Simulation summary

compound; symmetry; system; expt.; theory; remark; result
rutile TiO2; P42/mnm; +1.2% biaxial strain in the (001) plane; unstrained TiO2 (rutile, P42/mnm): smallest direct gap = 3.2 eV; GW (G₀W₀@PBE); -; calculated smallest direct gap 3.208 eV
InB4P5; Cm, no. 8; -; -; PBE; -; volume 14 Å³/atom
Zn2SeTe; Pmmm; -; -; PBE; doubtful; density of states within about 0.4 eV of the Fermi level 0.340 states/eV per atom
ordered W0.5Mo0.5O3; Imma, no. 74; biaxial ε∥ = +1%, (100) plane; -; LDA; -; "energy relative to the unstrained cell 4.145 meV/atom; mean in-plane stress, positive in tension 4.711 GPa"
antifluorite disodium sulfide; Fm-3m, no. 225; biaxial ε∥ = -0.8%, (001) plane; unstrained Na2S (Fm-3m): volume = 23.39 Å³/atom (diffraction); RPBE; -; volume 25 Å³/atom
Pt3IrSi4; Cm, no. 8; uniaxial strain ε = -0.5% along [001]; -; r2SCAN; -; volume 15 Å³/atom
Sr2Ca2Co3F14; P-62m; -; -; r2SCAN; -; net moment 0.1 μB/atom
GeSb2Se4; -; two-dimensional structure; -; HSE06@PBE; -; calculated smallest direct gap 0.759 eV
HgSb4; P21/c, no. 14; -; -; PBE; -; elastic Debye temperature 117.2 K
YGaN2; Cm, no. 8; -; -; MACE-MPA-0 (machine-learned potential); -; energy of formation -0.9 eV/atom
PbTiO2Se; Pmm2, no. 25; -; -; SevenNet-0 (machine-learned potential); -; energy of formation -1.7 eV/atom
SnS2; Fd-3m; +0.5% biaxial strain in the (001) plane; -; CHGNet 0.3.0 (machine-learned potential); -; "energy relative to the unstrained cell 0.106 meV/atom; mean in-plane stress, positive in tension 0.146 GPa"